crystal, space group, system, observed, method, result
SrMgC₂O₆, R-3, "biaxial ε_∥ = -2%, (0001) plane", -, r²SCAN, cell parameter a 4.814 Å; c-axis lattice parameter 16.87 Å; density ρ 3.412 g/cm3; mean nearest-neighbor separation 1.484 Å; shortest Sr–neighbor distance in the first coordination shell 2.527 Å; d_max from Sr to its first coordination shell 2.527 Å
BaMgAg, I4/mmm, -, -, r²SCAN, cell parameter a 4.739 Å; c-axis lattice parameter 17.05 Å; density ρ 4.675 g/cm3; mean nearest-neighbor separation 3.118 Å
ordered In₀.₂Ga₀.₈P₀.₈Sb₀.₂, R3m, -, -, r²SCAN, cell parameter a 4.013 Å; c-axis lattice parameter 49.33 Å; density ρ 4.628 g/cm3; mean nearest-neighbor separation 2.392 Å
BaAu₃Si, I4mm, -, -, r²SCAN, cell parameter a 4.713 Å; c-axis lattice parameter 10.19 Å; density ρ 11.09 g/cm3; mean nearest-neighbor separation 2.667 Å
delafossite PdCoO₂, -, pressurized to 5 GPa, "PdCoO2 (delafossite 3R, R-3m) at ambient pressure: a = 2.831, c = 17.746 Å (hexagonal setting, powder X-ray diffraction)", r²SCAN, cell parameter a 2.801 Å; c-axis lattice parameter 17.69 Å; density ρ 8.182 g/cm3; mean nearest-neighbor separation 1.907 Å; shortest O–neighbor distance in the first coordination shell 1.881 Å; d_max from O to its first coordination shell 1.987 Å
B2 PdCu, Pm-3m, -, a = 2.995 Å (CsCl type (B2)), r²SCAN, cell parameter a 2.984 Å; density ρ 10.62 g/cm3; mean nearest-neighbor separation 2.584 Å
SnGe₅, Imm2, -, -, r²SCAN, cell parameter a 4.117 Å; b-axis length 12.36 Å; c-axis lattice parameter 5.835 Å; density ρ 5.392 g/cm3; mean nearest-neighbor separation 2.486 Å
InGa5Te3Se3, Cm, -, -, r2SCAN+D3(BJ), cell parameter a 17.18 Å; b-axis length 3.966 Å; c-axis lattice parameter 10.36 Å; density ρ 5.252 g/cm3; mean nearest-neighbor separation 2.511 Å; lattice angle β of the conventional cell 104.0 deg
LaTa2Ir2, I4/mmm, -, -, r²SCAN, cell parameter a 4.461 Å; c-axis lattice parameter 10.69 Å; density ρ 13.83 g/cm3; mean nearest-neighbor separation 2.754 Å
KTlCd₂F₄Cl₂, I4mm, pressurized to 1 GPa, -, r²SCAN, cell parameter a 6.184 Å; c-axis lattice parameter 10.72 Å; density ρ 4.984 g/cm3; mean nearest-neighbor separation 2.386 Å; mean distance between the potassium site and the 4 closest atoms 2.711 Å
ordered Sn₀.₂Ge₀.₁Si₀.₇, Imm2, -, -, r²SCAN, cell parameter a 4.003 Å; b-axis length 4.011 Å; c-axis lattice parameter 28.58 Å; density ρ 3.666 g/cm3; mean nearest-neighbor separation 2.425 Å
Ta5Ru, P4/mmm, -, -, r²SCAN, cell parameter a 3.221 Å; c-axis lattice parameter 9.941 Å; density ρ 16.20 g/cm3; mean nearest-neighbor separation 2.802 Å
Sn3Ge2SiN8, R3m, at 6 GPa, -, r²SCAN, cell parameter a 6.004 Å; c-axis lattice parameter 14.69 Å; density ρ 6.970 g/cm3; mean nearest-neighbor separation 1.912 Å; shortest N–neighbor distance in the first coordination shell 1.769 Å; d_max from N to its first coordination shell 2.128 Å
TiNbO₄, I-4m2, -1% strain applied along the [001] axis, -, GGA-PBEsol, cell parameter a 3.911 Å; c-axis lattice parameter 9.472 Å; density ρ 4.694 g/cm3; mean nearest-neighbor separation 1.989 Å; shortest Ti–neighbor distance in the first coordination shell 1.988 Å; d_max from Ti to its first coordination shell 2.003 Å
PtPd₂, P-3m1, "biaxial ε_∥ = +3%, (0001) plane", -, r²SCAN, cell parameter a 2.844 Å; c-axis lattice parameter 6.610 Å; density ρ 14.63 g/cm3; mean nearest-neighbor separation 2.740 Å; shortest Pd–neighbor distance in the first coordination shell 2.732 Å; d_max from Pd to its first coordination shell 2.844 Å
BaRhCu₂, R-3m, -, -, r²SCAN, cell parameter a 4.298 Å; c-axis lattice parameter 16.19 Å; density ρ 7.066 g/cm3; mean nearest-neighbor separation 2.628 Å